Calculated properties

- hcp nickel: r²SCAN+rVV10 cell volume per atom 10.4 Å^3/atom [expt.: Ni (Fm-3m): volume 10.94 Å³/atom (diffraction)]
- In6Al2O (space group Fm-3m): r2SCAN meta-GGA lowest Γ-point phonon frequency excluding acoustic modes (imaginary reported as negative) -43.77 cm-1
- LaV<sub>2</sub>CoIr (space group Cmcm, No. 63): MACE-MPA-0 (machine-learned potential) (remark: doubtful: it relaxed to a cell whose proportions differ from the given one's by over 8%) formation energy per atom -0.27 eV atom⁻¹
- Pb4Cd2Se5Te (space group P-3m1): DFT (PBEsol) lowest Γ-point phonon frequency excluding acoustic modes (imaginary reported as negative) 29.30 cm-1